DFT results

crystal & symmetry & case & theory & remark & result & lab value \\
\hline
tetragonal ordered Mg0.5Zn0.5O & I4_1/amd & - & LDA & doubtful: it includes the strain energy of another functional's geometry & formation energy -2.32 eV/atom & - \\
AgCuGa & P3m1 & - & r²SCAN & - & resistivity times mean free path, ρλ (mean over directions) 7.947 10⁻¹⁶ Ω m²; resistivity times mean free path, ρλ (in the basal plane) 7.371 10⁻¹⁶ Ω m²; resistivity times mean free path, ρλ (along c) 9.422 10⁻¹⁶ Ω m²; Poisson's ratio (Hill average) 0.389; longitudinal speed of sound in a polycrystal 3.957 km/s; transverse speed of sound in a polycrystal 1.684 km/s & - \\
rock-salt magnesium selenide & - & at 1.5 GPa & GGA-PBEsol & - & lattice constant a 5.410 Å; density 4.333 g/cm³; mean distance to the nearest neighbour 2.705 Å; shortest distance from Mg to its first shell of neighbours 2.705 Å; longest distance from Mg to its first shell of neighbours 2.705 Å; change in volume -2.180 % & MgSe (rock salt, Fm-3m) at ambient pressure: a = 5.462 Å, density 4.21 g/cm³ \\
rock-salt lead monoselenide & Fm-3m & +3% uniaxial strain along [001] & GGA-PBEsol & - & lowest optical phonon at the zone centre (negative if imaginary) -31.39 cm⁻¹ & - \\
hcp elemental cadmium & - & - & GGA-PBEsol & - & volume 20.8 Å³/atom & volume 21.59 Å³/atom (diffraction) \\
trigonal AuCuIn2 & P-3m1 & - & GGA-PBE & - & formation energy -0.13 eV/atom & - \\
trigonal CaAlSiH & P3m1 & -3% biaxial strain in the (0001) plane, other dimensions held & PET-OMAD-S (machine-learned potential) & - & energy relative to the unstrained cell 19.60 meV/atom; mean in-plane stress, positive in tension -6.673 GPa & - \\
V2MoB6 & R-3m & - & GGA-PBE & doubtful: the cell and its end members may not have kept one structure & energy of mixing from VB2 and MoB2 in the P6/mmm structure 3.707 meV/atom & - \\
α-GeTe & R3m & at 4.5 GPa & GGA-PBEsol & without LO-TO splitting & highest zone-center phonon 98 cm-1 & GeTe (R3m) at ambient pressure: highest zone-centre phonon 123 cm⁻¹ (Raman) \\
trigonal HfWSi & P3m1 & - & GGA-PBEsol & - & density 12.43 g/cm³; mean distance to the nearest neighbour 2.547 Å; lattice constant a 3.268 Å; lattice constant c 5.639 Å; mean distance from the Si site to its 6 nearest neighbours 2.583 Å & - \\
AlB2-type tantalum diboride & - & - & GGA-PBEsol & - & elastic constant C33 482.3 GPa; elastic constant C44 227.7 GPa; highest zone-centre vibration of the computed cell 820.1 cm⁻¹; Poisson's ratio (Hill average) 0.227; longitudinal speed of sound in a polycrystal 6.973 km/s; transverse speed of sound in a polycrystal 4.143 km/s & - \\
alpha-CsHF2 & I4/mcm & - & GGA-PBEsol & - & bulk modulus 22 GPa & - \\